First-principles data

Compound & Symmetry & Case & Theory & Result & experiment \\
\hline
Y5Te & P4/mmm & - & DFT-r2SCAN & volume 31.0 Å3/atom & - \\
TiIr2 & Cmmm & (010) surface, 11.8 Å film & vdW-DF & DOS near EF (about ±0.2 eV) 0.836 states/eV per atom & - \\
In2GeTe & I-42d & (110) facet, 4.5-Å-thick slab & DFT-HSE06 & ⟨dNN⟩ 2.684 Å; film thickness (nucleus to nucleus) 3.285 Å; shortest interatomic distance 2.638 Å & - \\
Ga3In2AsSb4 & R3m & (11-20) facet, 4.4-Å-thick slab & DFT-r2SCAN & surface formation energy 0.41 J/m^2 & - \\
Hf6ZrCN6 & R3m & - & HISS & DOS near EF (about ±0.4 eV) 0.223 states/eV per atom & - \\
RbCaCl3 & P4/mbm & (100) surface, 11.0 Å film & DFT-PBEsol & surface formation energy 0.26 J/m^2 & - \\
Cu3Pd2Ba & P6/mmm & - & r²SCAN+SOC & DOS near EF (about ±0.4 eV) 0.285 states/eV per atom & - \\
α-V2O5 & - & (100) facet, 3.5-Å-thick slab & DFT-HSE06 & calculated minimum vertical band gap 4.604 eV & bulk V2O5 (Pmmn): smallest direct gap 2.3 eV (powder, diffuse reflectance) \\
SnIrS4 & C2/m & - & HSE12 & DOS near EF (about ±0.2 eV) 0.480 states/eV per atom & - \\
Pt5Co & P4/mmm & - & DFT (LDA) & magnetic moment per atom 0.43 μ_B/atom & - \\
AgS2 & Cc & - & DFT-r2SCAN & a-axis length 6.387 Å; cell parameter along the b axis 11.12 Å; cell parameter along the c axis 7.863 Å & - \\
AlGaGe & F-43m & (110) facet, 11.0-Å-thick slab & mBEEF & work function Φ 4.56 eV & - \\